Simulation summary

PBE+D3(BJ) gives W4SeS7 (R3m) (+1% biaxial strain in the (0001) plane, other dimensions held) a static dielectric constant κ of 12.1.

PBE predicts that InAlNAs (P3m1) (on the lattice of InGaNAs) has an average nearest-neighbor distance ⟨d_NN⟩ of 2.127 Å and an average distance from the Al site to its first coordination shell of 1.892 Å.

PBE+D3(BJ) gives wurtzite InSb (P63mc) a formation energy of -0.03 eV/atom. Measurements on InSb (F-43m) find a formation enthalpy of -30.5 kJ/mol, or -0.158 eV/atom.

PET-OMat-S (machine-learned potential) gives CdHgSe2 (P-4m2) (remark: without LO-TO splitting) a top zone-centre optical mode of 165 1/cm.

PET-MAD-S 1.6 (machine-learned potential) gives rock-salt NbC (Fm-3m) (+2.4% biaxial strain in the (001) plane, other dimensions held) a lowest optical phonon frequency at Γ (imaginary shown as negative) of 384.1 1/cm.

PBEsol predicts that CaPbTi2O6 (P4mm) has a theoretical smallest direct gap of 2.284 eV.

PET-OMat-S (machine-learned potential) gives Na2Ag2SeTe (P4mm) a lowest optical phonon frequency at Γ (imaginary shown as negative) of 42.65 1/cm.

MACE-MPA-0+D3(BJ) (machine-learned potential) predicts that Mg2CdSn5O8 (Pm) has a formation energy of -1.68 eV/atom.

PBE predicts that RhCo2Ni (Pmm2) (+1.2% uniaxial strain along [010]) has a longest Co bond length in the first coordination shell of 2.619 Å and a mean ε_trans of -0.296 %.

PET-OMat-S (machine-learned potential) predicts that Ti2PtPdSi2 (Pmn2_1) (-2.4% uniaxial strain along [001]) has a strain energy E_s of 6.950 meV/atom and an applied uniaxial stress (σ > 0 for tension) of -6.258 GPa.

r²SCAN gives GaAl3O6 (R3) (+2.4% biaxial strain in the (0001) plane, other dimensions held) a hole effective mass (harmonic mean over directions) of 1.827 mₑ.

PET-OMat-S+D3(BJ) (machine-learned potential) gives In5Al2PAs6 (Imm2) (-1.5% biaxial strain in the (001) plane) a mean atomic volume of 26.0 Å3/atom.

PBEsol predicts that Ga2S2Te (I4_1md) (at 4 GPa) has a volume change of -10.91 %.

r²SCAN gives Ta5NbRu6 (C2/m) (at 2 GPa) a theoretical energy band gap of 0.00 eV.

r²SCAN predicts that Zn6WO8 (Fm-3m) (remark: without LO-TO splitting) has a top zone-centre optical mode of 592 1/cm.

LDA gives CoNiCu2 (Pmm2) a DOS near E_F (about ±0.2 eV) of 1.101 states/eV per atom, an average Fermi velocity of 2.401 10⁵ m/s, a spin polarisation near the Fermi level of -64.19 % and a largest local magnetic moment (spin contribution) of 1.640 Bohr magnetons.

HSEsol predicts that GaBP2 (R3m) (-1.5% biaxial strain in the (0001) plane) has a theoretical smallest direct gap of 2.200 eV.

WC gives RbBiO2 (R-3m) a mean atomic volume of 18.5 Å3/atom.

LAK gives PbGe5 (C2/m) a theoretical energy band gap of 0.00 eV.

PBE predicts that CdSnN2 (P-4m2) has a B_0 of 117 GPa.

TPSS predicts that B6N5Sb (Cm) (remark: doubtful: it includes the strain energy of another functional's geometry) has a formation energy of -0.64 eV/atom.

WC predicts that Sr2CrCoO6 (P4/mmm) has a DOS near E_F (about ±0.2 eV) of 0.655 states/eV per atom, a spin polarisation near the Fermi level of 31.35 % and a largest local magnetic moment (spin contribution) of 1.789 Bohr magnetons.

LDA predicts that Sr2PbZrO6 (Fm-3m) (at 7.5 GPa) has a theoretical smallest direct gap of 3.204 eV.

rVV10 predicts that Ag (C2/m) (-2.4% biaxial strain in the (001) plane) has a mean atomic volume of 17.9 Å3/atom. In experiments on unstrained Ag (Fm-3m), the volume is 17.05 Å³/atom (293 K, diffraction).